DFT results

| Formula | Space group | Theory | Result | experiment |
|---|---|---|---|---|
| ytterbium copper arsenide Yb2Cu4As3 | P-62m | DFT (r2SCAN) | plasma frequency 1.82 eV; rms Fermi velocity 2.25 ×10⁵ m/s; resistivity times mean free path 35.8 ×10⁻¹⁶ Ω m²; lowest plasma frequency 1.40 eV; highest plasma frequency 2.46 eV; resistivity times mean free path along best axis 21.1 ×10⁻¹⁶ Ω m² | - |
| Cu2InSe2S | Cc | DFT (r2SCAN) | plasma frequency 2.65 eV; rms Fermi velocity 3.51 ×10⁵ m/s; resistivity times mean free path 26.0 ×10⁻¹⁶ Ω m²; lowest plasma frequency 2.30 eV; highest plasma frequency 2.98 eV; resistivity times mean free path along best axis 20.3 ×10⁻¹⁶ Ω m² | - |
| magnesium gallium germanide Mg6Ga5Ge | Cmmm | DFT (r2SCAN) | plasma frequency 8.73 eV; rms Fermi velocity 12.7 ×10⁵ m/s; resistivity times mean free path 8.61 ×10⁻¹⁶ Ω m²; lowest plasma frequency 8.13 eV; highest plasma frequency 9.05 eV; resistivity times mean free path along best axis 8.18 ×10⁻¹⁶ Ω m² | - |
| calcium platinum silicide Ca2Pt2Si | Fdd2 | DFT (r2SCAN) | plasma frequency 2.79 eV; rms Fermi velocity 4.27 ×10⁵ m/s; resistivity times mean free path 30.2 ×10⁻¹⁶ Ω m²; lowest plasma frequency 1.54 eV; highest plasma frequency 3.86 eV; resistivity times mean free path along best axis 18.0 ×10⁻¹⁶ Ω m² | - |
| EuRu2GeAs | I4mm | DFT (r2SCAN) | plasma frequency 3.56 eV; rms Fermi velocity 3.80 ×10⁵ m/s; resistivity times mean free path 16.3 ×10⁻¹⁶ Ω m²; lowest plasma frequency 3.13 eV; highest plasma frequency 4.28 eV; resistivity times mean free path along best axis 11.5 ×10⁻¹⁶ Ω m² | - |
| titanium nickel germanide TiNi12Ge3 | P4/mmm | DFT (r2SCAN) | plasma frequency 1.78 eV; rms Fermi velocity 1.59 ×10⁵ m/s; resistivity times mean free path 28.1 ×10⁻¹⁶ Ω m²; lowest plasma frequency 1.54 eV; highest plasma frequency 1.89 eV; resistivity times mean free path along best axis 26.3 ×10⁻¹⁶ Ω m² | - |
| Ca2MgPd4Ge3 | P-4m2 | DFT (r2SCAN) | plasma frequency 4.72 eV; rms Fermi velocity 5.70 ×10⁵ m/s; resistivity times mean free path 13.1 ×10⁻¹⁶ Ω m²; lowest plasma frequency 3.91 eV; highest plasma frequency 5.08 eV; resistivity times mean free path along best axis 10.9 ×10⁻¹⁶ Ω m² | - |
| tantalum selenide TaSe2 | R-3m | r²SCAN+rVV10 | plasma frequency 4.35 eV; rms Fermi velocity 5.45 ×10⁵ m/s; resistivity times mean free path 15.0 ×10⁻¹⁶ Ω m²; lowest plasma frequency 1.73 eV; highest plasma frequency 5.18 eV; resistivity times mean free path along best axis 10.9 ×10⁻¹⁶ Ω m² | TaSe2 (P63/mmc): plasma energy 0.746 eV (along c, from the spectral weight below 2,000 cm⁻¹, by infrared reflectivity, on a single crystal) |
| Ba-Mg-Zn compound Ba3Mg2Zn3 | Cmcm | DFT (r2SCAN) | plasma frequency 2.86 eV; rms Fermi velocity 4.10 ×10⁵ m/s; resistivity times mean free path 26.1 ×10⁻¹⁶ Ω m²; lowest plasma frequency 2.07 eV; highest plasma frequency 3.76 eV; resistivity times mean free path along best axis 15.4 ×10⁻¹⁶ Ω m² | - |
| gold tin selenide AuSn3Se4 | I4/mmm | r²SCAN+rVV10 | plasma frequency 3.89 eV; rms Fermi velocity 6.88 ×10⁵ m/s; resistivity times mean free path 22.9 ×10⁻¹⁶ Ω m²; lowest plasma frequency 3.75 eV; highest plasma frequency 4.14 eV; resistivity times mean free path along best axis 20.6 ×10⁻¹⁶ Ω m² | - |
| mercury tin arsenide HgSn2As2 | R-3m | r²SCAN+rVV10 | plasma frequency 5.33 eV; rms Fermi velocity 9.87 ×10⁵ m/s; resistivity times mean free path 17.9 ×10⁻¹⁶ Ω m²; lowest plasma frequency 4.32 eV; highest plasma frequency 5.77 eV; resistivity times mean free path along best axis 15.7 ×10⁻¹⁶ Ω m² | - |
| W-Rh-Pt compound W2Rh5Pt5 | C2/m | DFT (r2SCAN) | plasma frequency 3.34 eV; rms Fermi velocity 2.86 ×10⁵ m/s; resistivity times mean free path 13.8 ×10⁻¹⁶ Ω m²; lowest plasma frequency 2.95 eV; highest plasma frequency 3.72 eV; resistivity times mean free path along best axis 10.9 ×10⁻¹⁶ Ω m² | - |
| CoNi3Ge4 | Pm | DFT (r2SCAN) | plasma frequency 3.88 eV; rms Fermi velocity 5.02 ×10⁵ m/s; resistivity times mean free path 17.5 ×10⁻¹⁶ Ω m²; lowest plasma frequency 2.71 eV; highest plasma frequency 4.58 eV; resistivity times mean free path along best axis 14.0 ×10⁻¹⁶ Ω m² | - |
| Ti3Ir2Zn2 | Cmmm | DFT (r2SCAN) | plasma frequency 4.02 eV; rms Fermi velocity 3.73 ×10⁵ m/s; resistivity times mean free path 12.6 ×10⁻¹⁶ Ω m²; lowest plasma frequency 2.75 eV; highest plasma frequency 4.57 eV; resistivity times mean free path along best axis 9.08 ×10⁻¹⁶ Ω m² | - |
| Ca-Au-Zn-In compound Ca2Au2ZnIn3 | Cm | DFT (r2SCAN) | plasma frequency 4.60 eV; rms Fermi velocity 7.23 ×10⁵ m/s; resistivity times mean free path 18.2 ×10⁻¹⁶ Ω m²; lowest plasma frequency 4.22 eV; highest plasma frequency 4.98 eV; resistivity times mean free path along best axis 15.7 ×10⁻¹⁶ Ω m² | - |
| W-Rh compound WRh5 | Amm2 | DFT (r2SCAN) | plasma frequency 5.41 eV; rms Fermi velocity 4.05 ×10⁵ m/s; resistivity times mean free path 7.29 ×10⁻¹⁶ Ω m²; lowest plasma frequency 3.40 eV; highest plasma frequency 6.75 eV; resistivity times mean free path along best axis 5.01 ×10⁻¹⁶ Ω m² | - |
| B2 TmSb | - | r²SCAN+rVV10 | plasma frequency 4.37 eV; rms Fermi velocity 6.50 ×10⁵ m/s; resistivity times mean free path 17.8 ×10⁻¹⁶ Ω m² | - |
| SrMgAuGa2 | Imm2 | DFT (r2SCAN) | plasma frequency 5.04 eV; rms Fermi velocity 7.32 ×10⁵ m/s; resistivity times mean free path 15.0 ×10⁻¹⁶ Ω m²; lowest plasma frequency 4.51 eV; highest plasma frequency 5.70 eV; resistivity times mean free path along best axis 13.7 ×10⁻¹⁶ Ω m² | - |
| Sc4Pt5Cu | P4/mmm | DFT (r2SCAN) | plasma frequency 5.52 eV; rms Fermi velocity 7.44 ×10⁵ m/s; resistivity times mean free path 12.3 ×10⁻¹⁶ Ω m²; lowest plasma frequency 3.14 eV; highest plasma frequency 6.39 eV; resistivity times mean free path along best axis 9.28 ×10⁻¹⁶ Ω m² | - |
| Ti-Fe-Al compound Ti4Fe5Al | P4/mmm | DFT (r2SCAN) | plasma frequency 3.60 eV; rms Fermi velocity 5.38 ×10⁵ m/s; resistivity times mean free path 20.8 ×10⁻¹⁶ Ω m²; lowest plasma frequency 2.24 eV; highest plasma frequency 4.12 eV; resistivity times mean free path along best axis 16.0 ×10⁻¹⁶ Ω m² | - |
| La-Pd-In compound LaPd2In | Pmma | DFT (r2SCAN) | plasma frequency 4.20 eV; rms Fermi velocity 6.24 ×10⁵ m/s; resistivity times mean free path 18.0 ×10⁻¹⁶ Ω m²; lowest plasma frequency 3.62 eV; highest plasma frequency 4.84 eV; resistivity times mean free path along best axis 14.0 ×10⁻¹⁶ Ω m² | - |
| V-Ga-Al compound VGaAl | Cmmm | DFT (r2SCAN) | plasma frequency 3.34 eV; rms Fermi velocity 4.56 ×10⁵ m/s; resistivity times mean free path 21.7 ×10⁻¹⁶ Ω m²; lowest plasma frequency 1.48 eV; highest plasma frequency 4.69 eV; resistivity times mean free path along best axis 11.8 ×10⁻¹⁶ Ω m² | - |
| Nd-Pt-Ga compound NdPtGa | Pnma | DFT (r2SCAN) | plasma frequency 3.56 eV; rms Fermi velocity 4.32 ×10⁵ m/s; resistivity times mean free path 18.0 ×10⁻¹⁶ Ω m²; lowest plasma frequency 2.92 eV; highest plasma frequency 3.99 eV; resistivity times mean free path along best axis 14.7 ×10⁻¹⁶ Ω m² | - |
| La-Rh-Zn compound La6RhZn5 | Immm | DFT (r2SCAN) | plasma frequency 2.86 eV; rms Fermi velocity 3.34 ×10⁵ m/s; resistivity times mean free path 22.3 ×10⁻¹⁶ Ω m²; lowest plasma frequency 2.69 eV; highest plasma frequency 3.06 eV; resistivity times mean free path along best axis 18.9 ×10⁻¹⁶ Ω m² | - |
| Ti-Pd-Sn compound Ti3Pd2Sn3 | P-62m | DFT (r2SCAN) | plasma frequency 2.21 eV; rms Fermi velocity 2.65 ×10⁵ m/s; resistivity times mean free path 28.5 ×10⁻¹⁶ Ω m²; lowest plasma frequency 2.00 eV; highest plasma frequency 2.58 eV; resistivity times mean free path along best axis 20.9 ×10⁻¹⁶ Ω m² | - |
| Sc-Fe-Al compound ScFe8Al3 | P3m1 | DFT (r2SCAN) | plasma frequency 1.76 eV; rms Fermi velocity 1.41 ×10⁵ m/s; resistivity times mean free path 26.1 ×10⁻¹⁶ Ω m²; lowest plasma frequency 1.44 eV; highest plasma frequency 1.90 eV; resistivity times mean free path along best axis 22.8 ×10⁻¹⁶ Ω m² | - |
| In-Ga-Sn compound In3Ga2Sn2 | C2/m | DFT (r2SCAN) | plasma frequency 7.17 eV; rms Fermi velocity 11.2 ×10⁵ m/s; resistivity times mean free path 11.2 ×10⁻¹⁶ Ω m²; lowest plasma frequency 6.54 eV; highest plasma frequency 7.52 eV; resistivity times mean free path along best axis 10.1 ×10⁻¹⁶ Ω m² | - |
| Ca-Y-Cu-Zn compound CaYCuZn | P4mm | DFT (r2SCAN) | plasma frequency 3.98 eV; rms Fermi velocity 4.80 ×10⁵ m/s; resistivity times mean free path 15.9 ×10⁻¹⁶ Ω m²; lowest plasma frequency 3.10 eV; highest plasma frequency 4.36 eV; resistivity times mean free path along best axis 14.0 ×10⁻¹⁶ Ω m² | - |
| Sc-Rh compound Sc5Rh2 | Ibam | DFT (r2SCAN) | plasma frequency 2.01 eV; rms Fermi velocity 1.72 ×10⁵ m/s; resistivity times mean free path 22.7 ×10⁻¹⁶ Ω m²; lowest plasma frequency 1.72 eV; highest plasma frequency 2.40 eV; resistivity times mean free path along best axis 15.8 ×10⁻¹⁶ Ω m² | - |
| Cu-Ag compound Cu5Ag4 | I4/mmm | DFT (r2SCAN) | plasma frequency 8.45 eV; rms Fermi velocity 11.6 ×10⁵ m/s; resistivity times mean free path 8.26 ×10⁻¹⁶ Ω m²; lowest plasma frequency 8.39 eV; highest plasma frequency 8.48 eV; resistivity times mean free path along best axis 7.87 ×10⁻¹⁶ Ω m² | - |
| Sc3SnO | P4/mbm | DFT (r2SCAN) | plasma frequency 2.36 eV; rms Fermi velocity 2.51 ×10⁵ m/s; resistivity times mean free path 23.5 ×10⁻¹⁶ Ω m²; lowest plasma frequency 2.17 eV; highest plasma frequency 2.71 eV; resistivity times mean free path along best axis 16.8 ×10⁻¹⁶ Ω m² | - |
| Zr-Ti-W compound ZrTiW | Imma | DFT (r2SCAN) | plasma frequency 3.40 eV; rms Fermi velocity 2.58 ×10⁵ m/s; resistivity times mean free path 11.8 ×10⁻¹⁶ Ω m²; lowest plasma frequency 2.99 eV; highest plasma frequency 3.94 eV; resistivity times mean free path along best axis 9.18 ×10⁻¹⁶ Ω m² | - |